DFT results

According to PBEsol, the (11-20) rhombohedral Ti2ZrMoC4 surface (R3m, No. 160) (film thickness 6.2 Å) has a near-Fermi-level density of states (DOS, window half-width ≈ 0.2 eV) of 0.421 states/eV per atom.
At the WC level, a rhodium dopant on an arsenic site in luzonite Cu3AsS4 (1 in every 4 substituted) shows a near-Fermi-level density of states (DOS, window half-width ≈ 0.4 eV) of 0.279 states/eV per atom.
According to r²SCAN, In3Au2SbP4 (Cm) has an average nearest-neighbor distance around Sb (CN = 6) of 2.924 Å and an average nearest-neighbor distance around P (CN = 6) of 2.723 Å.
At the optPBE-vdW level, Se substituting for Cl in a sheet of RuTlOCl4 (1 in 16) (remark: doubtful) shows an electron work function of 6.58 eV.
According to HSE06, orthorhombic CoCu6Al (Pmmm, No. 47) has a near-Fermi-level density of states (DOS, window half-width ≈ 0.4 eV) of 0.262 states/eV per atom and a largest on-site spin moment of 2.032 μ_B.
At the vdW-DF level, monoclinic MgCdZn2Si2O8 (Pm, No. 6) shows a direction-averaged hole mass mh (harmonic mean) of 1.989 m_0.
According to r²SCAN, the (100) tetragonal BaZnGe3 surface (I4mm, No. 107) (film thickness 9.4 Å) has an electron work function of 3.59 eV.
According to rVV10, a neutral copper antisite on the palladium site (site 2 of 4) in tetragonal Pd9CuIn2 (P4/mmm, No. 123) (24-atom cell, μi = μi(pure element)) (remark: doubtful: it includes the strain energy of another functional's geometry) has a defect formation energy of 0.09 eV.
At the LDA level, a neutral In-on-Al antisite in In3AlN3As (Pm) (32-atom cell) shows a near-Fermi-level density of states (DOS, window half-width ≈ 0.4 eV) of 0.153 states/eV per atom.
At the r²SCAN level, a slab cut parallel to the (10-10) plane of Zr3Ir2PdAl3 (~12 Å thick, indexed on the ordered crystal's axes) shows an electron work function of 3.98 eV.
According to SOGGA, the (11-20) rhombohedral IrCo2Pt surface (R-3m, No. 166) (film thickness 4.0 Å) (remark: doubtful) has an electron spin polarization in an energy window around EF of -43.75 %.
According to r2SCAN+rVV10, a bismuth dopant on a titanium site in monoclinic Ti6O (C2/m, No. 12) (1 in every 24 substituted) has a near-Fermi-level density of states (DOS, window half-width ≈ 0.4 eV) of 0.881 states/eV per atom.
According to PBEsol, the (100) surface of In5P4As (I-4) (4.7 Å film) has a surface energy γ of 0.93 J/m^2.
When AlSiP3 (Pnma) is measured, the volume is 17.61 Å³/atom (diffraction). At the HSE06 level, orthorhombic AlSiP3 (Pnma, No. 62) shows a cell volume per atom of 17.6 Å³/atom.
According to HSE06, a neutral yttrium antisite on the silver site (6-fold site) in cubic YAg5 (F-43m, No. 216) (24-atom host supercell) has a near-Fermi-level density of states (DOS, window half-width ≈ 0.4 eV) of 0.374 states/eV per atom.
According to r²SCAN, the (100) orthorhombic YbMgGe surface (Pnma, No. 62) (film thickness 7.2 Å) has an electron work function of 2.17 eV.